Rb₂GdScS₄ in P3̄m1 / r2SCAN+rVV10 shifted to the HSE06 gap / refractive index at 589 nm (across c) 2.40 / refractive index at 589 nm (along c) 2.25
RbSn in I4₁/acd / r²SCAN / volume 42 Å³/atom [measured: volume 41.50 Å³/atom (295 K, diffraction)]
barium hexafluoroplatinate (BaPtF₆) in R3̄m / r²SCAN / mean Bader basin volume (Ba) 22.9 Å³ / mean Bader basin volume (Pt) 12.4 Å³ / mean Bader basin volume (F) 13.7 Å³
LaY₃Te₆ in P2₁/m / r2SCAN+rVV10 / electron density of states mass 1.2 m_e / effective density of conduction states at 300 K 3.2e+19 per cm³ / distance to the next conduction band 0.27 eV / hole mass 0.46 m_e / hole density of states mass 0.61 m_e / effective density of valence states at 300 K 1.2e+19 per cm³
Hf₄Fe₄Si₇ in I4/mmm / r²SCAN / mean Bader basin volume (Hf) 13.6 Å³ / mean Bader basin volume (Fe) 11.7 Å³ / mean Bader basin volume (Si) 15.4 Å³
MnNi₁₂Cu₃ in P4/mmm / r²SCAN / site moments (Mn) 3.50 μB
Ni₃Rh₃Pt₂ in Pmmm / r²SCAN / electrons per atom (filled shells, Ni 3d) 8.7 / band centre from the Fermi level (filled shells, Ni 3d) -2.17 eV / electrons per atom (filled shells, Rh 4d) 8.3 / band centre from the Fermi level (filled shells, Rh 4d) -2.91 eV / electrons per atom (filled shells, Pt 5d) 8.9 / band centre from the Fermi level (filled shells, Pt 5d) -3.87 eV
AgCuCdSiSe4 in I-4 / r²SCAN / hole mass (in the ab plane) 0.90 m_e / hole mass (along c) 0.86 m_e
YZrAg in Cmcm / r²SCAN / colour CIELAB (L*) 80 / colour CIELAB (a*) 1 / colour CIELAB (b*) 2 / colour CIELAB (C*) 2
La₂RuCu in P2₁/m / r²SCAN / resistivity times mean free path along worst axis 28.7 ×10⁻¹⁶ Ω m²
half-Heusler TiIrSn / r²SCAN / nearest neighbours (Ir–Sn) 2.67 Å / nearest neighbours (Ti–Ir) 2.67 Å
Y₄SbTe₃ in Pm3̄m / r2SCAN+rVV10 / states at the Fermi level per eV per atom of its element (Y 4d) 0.81 / states at the Fermi level per eV per atom of its element (Sb 5s) 0.004 / states at the Fermi level per eV per atom of its element (Sb 5p) 0.097 / states at the Fermi level per eV per atom of its element (Te 5s) 0.007 / states at the Fermi level per eV per atom of its element (Te 5p) 0.072
Bi₄AuTe₇ in P3̄m1 / r2SCAN+rVV10 / mean interband ε2 from 800 to 2500 nm 22
Hf₃Ir₂PdAl₃ in P6̄2m / r²SCAN / mean Bader charge (Hf) 1.70 e / mean Bader charge (Ir) -3.15 e / mean Bader charge (Pd) -3.10 e / mean Bader charge (Al) 1.44 e
Nb₂Zn₃Al in R3̄m / r²SCAN / electrons per atom (filled shells, Nb 4d) 4.6 / band centre from the Fermi level (filled shells, Nb 4d) -1.60 eV / electrons per atom (filled shells, Zn 3d) 9.9 / band centre from the Fermi level (filled shells, Zn 3d) -7.51 eV / electrons per atom (filled shells, Al 3p) 3.0 / band centre from the Fermi level (filled shells, Al 3p) -3.43 eV
Hf₄AlSi₄ in C2/m / r²SCAN / mean Bader charge (Hf) 1.36 e / mean Bader charge (Al) 1.25 e / mean Bader charge (Si) -1.68 e